Calculated properties

At the hybrid DFT (HSE06) level, hexagonal Ge9O3N10 (space group P6_3) shows a computed least direct gap of 3.91 eV.
At the hybrid DFT (HSE06) level, BaCa2MgCd5AsP5 (space group P3m1) shows a computed least direct gap of 1.46 eV and a computed band gap with spin-orbit coupling of 1.39 eV.
According to hybrid DFT (HSE06), HfTiNb4O8N4 (space group Pc) has a computed least direct gap of 3.05 eV, a computed band gap with spin-orbit coupling of 2.97 eV, a density of 6.78 g/cm³ and an energy above competing phases of 17 meV/atom.
At the hybrid DFT (HSE06) level, orthorhombic MgCoCrS4 (space group Imma) shows a computed least direct gap of 1.99 eV.
At the hybrid DFT (HSE06) level, rhombohedral ordered Mg0.5Cd0.5CN2 (space group R-3m) shows a computed least direct gap of 4.50 eV, a density of 3.70 g/cm³ and an energy above competing phases of 70 meV/atom.
At the hybrid DFT (HSE06) level, CdZnSb2 (space group Pca21) shows a computed least direct gap of 0.90 eV.
At the DFT (r2SCAN) level, CsAuSi2Br6 (space group Pa-3) shows a computed least direct gap of 3.18 eV.
According to hybrid DFT (HSE06), Na2ZnSiS4 (space group Pc) has a computed least direct gap of 4.48 eV.
According to hybrid DFT (HSE06), monoclinic Bi2In3Sb4S12Cl3 (space group C2/m) has a computed least direct gap of 2.00 eV and a computed band gap with spin-orbit coupling of 1.90 eV.
At the hybrid DFT (HSE06) level, rhombohedral Ho6WO12 (space group R-3) (remark: 4f levels left out) shows a computed least direct gap of 4.55 eV.
At the hybrid DFT (HSE06) level, cubic RbMgBO3 (space group P2_13) shows a computed least direct gap of 6.34 eV.
According to hybrid DFT (HSE06), rhombohedral Ca3Ta4O12F2 (space group R-3m) has a computed least direct gap of 5.37 eV and a computed band gap with spin-orbit coupling of 5.01 eV.
According to r2SCAN+U, orthorhombic Na2NiO2 (space group Immm) has a computed least direct gap of 2.57 eV.
At the hybrid DFT (HSE06) level, cubic VIrSi (space group F-43m) shows a computed least direct gap of 1.99 eV.
At the r2SCANh level, trigonal Tl3InSb2Te2Se4 (space group P-3m1) shows a computed least direct gap of 0.82 eV, a density of 7.14 g/cm³ and an energy above competing phases of 38 meV/atom.
According to HSEsol, orthorhombic CsAuHfS3 (space group Cmcm) has a computed least direct gap of 1.46 eV, a computed band gap with spin-orbit coupling of 1.45 eV, a density of 6.88 g/cm³ and an energy above competing phases of 66 meV/atom.
At the hybrid DFT (HSE06) level, tetragonal Be2Al3BS8 (space group P-4) shows a computed least direct gap of 3.97 eV.
According to hybrid DFT (HSE06), cubic BaSrAlTaO6 (space group F-43m) has a computed least direct gap of 5.25 eV, a computed band gap with spin-orbit coupling of 5.15 eV, a density of 7.20 g/cm³ and an energy above competing phases of 19 meV/atom.
According to hybrid DFT (HSE06), BeB2C2 (space group Pbcn) has a computed least direct gap of 2.17 eV.
Experimentally, WO3 (P21/c) has a smallest direct gap of 3.5 eV (direct optical gap, photoelectrochemical). According to hybrid DFT (HSE06), rhombohedral WO3 (space group R3c) has a computed least direct gap of 3.53 eV.
According to hybrid DFT (HSE06), orthorhombic AlSiCN (space group Pmn2_1) has a computed least direct gap of 4.09 eV.
According to hybrid DFT (HSE06), orthorhombic GeNS (space group Pbcn) has a computed least direct gap of 3.41 eV.
According to HSE06+D3, orthorhombic Na2CuAgH4 (space group Pmn2_1) has a computed least direct gap of 1.48 eV, a density of 4.07 g/cm³ and an energy above competing phases of 90 meV/atom.
In the lab, Bi2Ti2O7 (Fd-3m) shows a band gap of 3.0 eV and a band gap of 2.9 eV (powder). At the r2SCANh level, trigonal Bi2Ti2O7 (space group P3_1) shows a computed least direct gap of 3.75 eV, a computed band gap with spin-orbit coupling of 3.59 eV, a density of 7.32 g/cm³ and an energy above competing phases of 24 meV/atom.
At the hybrid DFT (HSE06) level, CdCN2 (space group P63/mmc) shows a computed least direct gap of 3.41 eV and a computed band gap with spin-orbit coupling of 3.38 eV.
In experiments on ZnSnSb2 (I-42d), the band gap is 0.4 eV (chalcopyrite, 298 K) and the density is 5.752 g/cm³ (chalcopyrite, X-ray). At the HSE06+D3 level, chalcopyrite-type ZnSnSb2 shows a computed least direct gap of 0.78 eV, a density of 5.89 g/cm³ and an energy above competing phases of -3 meV/atom.
At the hybrid DFT (HSE06) level, rhombohedral K2Cu3S2Cl (space group R-3m) shows a computed least direct gap of 2.57 eV.
At the hybrid DFT (HSE06) level, K3NaMg2Si2O8 (space group Pca21) shows a computed least direct gap of 5.59 eV.
At the hybrid DFT (HSE06) level, cubic Ru3Sn4Sb3 (space group Im-3m) shows a computed least direct gap of 0.93 eV.
When PbF2 (Fm-3m) is measured, the band gap is 5.84 eV (298 K, reflectance). At the hybrid DFT (HSE06) level, cubic PbF2 (space group Fm-3m) shows a computed least direct gap of 5.86 eV.
According to hybrid DFT (HSE06), Li3Nd2(BO3)3 (space group P21/c) (remark: 4f levels left out) has a computed least direct gap of 6.52 eV.
At the hybrid DFT (HSE06) level, triclinic NaBiSnB12C7N12H16 (space group P1) shows a computed least direct gap of 0.93 eV.